Computed values

- Ba1 La1 O6 Zr2 in P4/mmm: MACE-MPA-0 (machine-learned potential) (remark: without LO-TO splitting) maximum zone-center phonon frequency (no LO-TO splitting) 604 cm^-1
- Ag1 In1 Sn1 in Ima2: PET-OMAD-S (machine-learned potential) softest optical mode frequency at q = 0 (negative if unstable) 46.73 cm^-1
- A15 V3Si in Pm-3n, -3% uniaxial strain along [110], other dimensions held: DFT-HSE06 softest optical mode frequency at q = 0 (negative if unstable) -80.21 cm^-1
- WS3 in P4/nmm: PET-MAD-S 1.6 (machine-learned potential) (remark: doubtful: it relaxed to a cell whose proportions differ from the given one's by over 8%) volume per atom 28.3 Å³/atom
- C1 Ru3 Ti1 in Pm-3m: SOGGA softest optical mode frequency at q = 0 (negative if unstable) 133.5 cm^-1
- Li2O in Pnma, +0.8% uniaxial strain along [100]: DFT-r2SCAN (remark: doubtful: the cell may not be fully relaxed) volume per atom 7.6 Å³/atom [lab value: unstrained Li2O (Fm-3m): volume 8.23 Å³/atom (diffraction)]
- C1 Hf1 Sn1 Zr1 in P-6m2: DFT-HSE06 calculated bandgap energy 0.00 eV
- lithium niobate-type ZnGeO3: DFT (LDA) (remark: doubtful: it includes the strain energy of another functional's geometry) heat of formation -1.90 eV atom⁻¹
- InGaSTe in P1: r2SCAN+D3(BJ) volume per atom 28.1 Å³/atom
- BaPtInSn2 in Imm2: MACE-MPA-0 (machine-learned potential) softest optical mode frequency at q = 0 (negative if unstable) 48.66 cm^-1
- H1 I2 Nd1 in P6_3/mmc, +1.5% shear strain between [11-20] and [0001]: r2SCAN+SOC (remark: doubtful: the cells may be in different spin or electronic states, so their differences needn't come from the stated change) largest atomic spin magnetic moment 2.695 Bohr magnetons, maximum absolute m_orb over all atomic sites 0.617 Bohr magnetons
- Fe2 La1 P1 Si1 in I4mm: PBEsol+DMFT largest screened d-shell local moment in the paramagnetic phase 0.172 Bohr magnetons, maximum equal-time d-shell moment 1.689 Bohr magnetons, mass enhancement factor 1.251
- Al2BPAs2 in P3m1, +1% biaxial strain in the (0001) plane: DFT-PBEsol strain energy E_s 1.911 meV/atom, average of the two in-plane principal stresses (tension taken as positive) 1.619 GPa
- Mg4 Rh1 Zn1 in P4/mmm: SevenNet-l3i5 (machine-learned potential) heat of formation -0.24 eV atom⁻¹
- V2MoO8 in Cmm2, +2% biaxial strain in the (001) plane: DFT-PBEsol (remark: doubtful) ε_∞ (isotropic average) 6.956, n_∞ (orientational average) 2.638
- Hg1 Mg3 Te6 Zn2 in P3m1: AK13 hole eff. mass (directional harmonic avg.) 0.413 m₀
- ordered ZnSe0.5Te0.5 in P-4m2: mBEEF heat of formation -0.61 eV atom⁻¹
- Ag2 Si1 Te4 Zn1 in I-4: DFT-r2SCAN (remark: doubtful) static dielectric constant 11.3
- ordered Hf0.8Zr0.2 in I4/m, on the lattice of Sc4Zr: HISS electronic density of states near the Fermi level (within about 0.2 eV) 0.975 states/eV per atom
- MgS in R3m: SevenNet-l3i5 (machine-learned potential) volume per atom 23.1 Å³/atom [lab value: MgS (Fm-3m): volume 17.61 Å³/atom (diffraction)]
- Ni3 Si1 in P6_3/mmc: AM05 electronic density of states near the Fermi level (within about 0.2 eV) 0.590 states/eV per atom, E − E(Pm-3m) 28.28 meV/atom
- As1 Pd5 Pt1 in P4/mmm: SevenNet-0 (machine-learned potential) elastic modulus C44 48.20 GPa, isotropic Poisson ratio (VRH) 0.388, longitudinal acoustic velocity (polycrystalline average) 4.238 km s⁻¹, isotropic aggregate V_S 1.812 km s⁻¹, θ_D^el 241.1 K
- hexagonal ZnTe in P6_3mc, -0.75% biaxial strain in the (10-10) plane: DFT-r2SCAN softest optical mode frequency at q = 0 (negative if unstable) 41.53 cm^-1, direction-averaged lattice contribution to the thermal conductivity at 300 K 17.51 W m⁻¹ K⁻¹, phonon thermal conductivity κ_ph in the plane normal to c at 300 K 17.38 W m⁻¹ K⁻¹, lattice thermal conductivity parallel to c (300 K) 17.77 W m⁻¹ K⁻¹, orientation-averaged phonon thermal conductivity at 300 K for isotopically pure material 18.17 W m⁻¹ K⁻¹ [lab value: unstrained ZnTe (F-43m): thermal conductivity 18 W/(m K) (300 K); unstrained ZnTe (cubic, F-43m): thermal conductivity 0.18 W/(cm K) (300 K)]
- N1 Sc1 Sn1 Zr1 in P6_3mc, on the lattice of ScTiSnN: DFT-r2SCAN resistivity ρ at 300 K 15.9 uOhm cm